At the DFT-PBEsol level, intermetallic SrCaBi<sub>3</sub> in C2/c, #15 shows an electronic DOS in a window of about ±0.4 eV centered on the Fermi energy of 0.422 states/eV per atom, an isotropic shear modulus μ (Hill approximation) of 16.57 GPa, an E<sub>VRH</sub> of 43.67 GPa, a highest Γ-point phonon frequency of the simulation cell of 157.8 1/cm, an enthalpy of mixing ΔH<sub>mix</sub> from the Immm end members Ca<sub>2</sub>Bi<sub>3</sub> and Sr<sub>2</sub>Bi<sub>3</sub> of 8.359 meV per atom and a Poisson's ratio (Voigt–Reuss–Hill average) of 0.318.
At the r2SCAN+D3(BJ) level, tetragonal KN3 in I4/mcm (remark: without LO-TO splitting) shows a highest optical phonon frequency at Γ of 2113 1/cm. As measured, it has a highest zone-centre phonon of 2030 cm⁻¹ (powder, IR spectroscopy).
According to DFT-r2SCAN, Al<sub>2</sub>Ga<sub>2</sub>N<sub>3</sub>As in P3m1, #156 has an electronic DOS in a window of about ±0.2 eV centered on the Fermi energy of 0.097 states/eV per atom.
At the DFT-r2SCAN level, intermetallic HfNi<sub>2</sub>Cu in I-4m2, #119 shows a theoretical density of 11.48 g cm⁻³, an avg. NN distance r<sub>NN</sub> of 2.570 angstrom, a lattice constant a of 3.635 angstrom, a c of 7.871 angstrom and a mean distance between the hafnium site and the 12 closest atoms of 2.643 angstrom.
According to DFT (LDA), SiC in P-6m2, #187 ([11-20] axis strained uniaxially by +1%) has a volume of 13.2 Å³/atom. As measured, unstrained SiC (R3m) has a volume of 10.36 Å³/atom (diffraction).
At the optB88-vdW level, MgLaAl2 in P4/mmm (remark: doubtful) shows a mean Fermi velocity ⟨v<sub>F</sub>⟩ of 5.154 10⁵ m/s.
According to r2SCAN-L, intermetallic Au<sub>2</sub>Cu<sub>2</sub>Sn in I4mm, #107 has a formation energy per atom of 0.05 eV per atom.
According to PET-MAD-S 1.6 (machine-learned potential), α′-Ag<sub>3</sub>In in Pm-3m, #221 (shear strain of +3.38% between the [001] and [110] directions) (remark: without LO-TO splitting) has a highest optical phonon frequency at Γ of 148 1/cm.
According to MACE-MPA-0 (machine-learned potential), Ga<sub>2</sub>Al<sub>3</sub>P<sub>3</sub>As<sub>2</sub> in R3m, #160 has a lowest optical-branch frequency at the BZ center (negative for an imaginary mode) of 50.44 1/cm.
At the AM05 level, the calcium gold phosphide CaAu<sub>4</sub>P<sub>2</sub> in R-3m, #166 shows an electronic DOS in a window of about ±0.2 eV centered on the Fermi energy of 0.166 states/eV per atom.
At the DFT-r2SCAN level, SrCu<sub>2</sub>SiS<sub>4</sub> in I-42m, #121 (biaxially strained by +3.6% in the (001) plane, cell otherwise fixed) shows a strain energy of 26.24 meV per atom and a mean in-plane stress (negative in compression) of 5.382 GPa.
At the optB86b-vdW level, HfMoZrCN2 in Cmcm (remark: doubtful: it includes the strain energy of another functional's geometry) shows a formation energy per atom of -1.15 eV per atom.
At the DFT-PBEsol level, LaNaS2 in R3m shows a volume of 25.6 Å³/atom.
At the DFT-r2SCAN level, Ra<sub>4</sub>Sr<sub>2</sub>Se<sub>5</sub>S in C2/m, #12 shows an isotropic shear modulus μ (Hill approximation) of 22.81 GPa, an E<sub>VRH</sub> of 57.16 GPa, a highest Γ-point phonon frequency of the simulation cell of 187.6 1/cm, an enthalpy of mixing ΔH<sub>mix</sub> from the Immm end members Ra<sub>2</sub>SrS<sub>3</sub> and Ra<sub>2</sub>SrSe<sub>3</sub> of 3.500 meV per atom, a Poisson's ratio (Voigt–Reuss–Hill average) of 0.253 and an isotropic aggregate V<sub>P</sub> of 3.476 km s⁻¹.
At the DFT-r2SCAN level, the lead magnesium tin telluride PbMgSnTe<sub>3</sub> in Imm2, #44 shows a volume of 31.4 Å³/atom.
According to DFT (LDA), B2 CoFe has a magnetic moment of 2.13 μB/atom. In experiments on it, the saturation moment per atom is 2.42 μB (ordered alloy).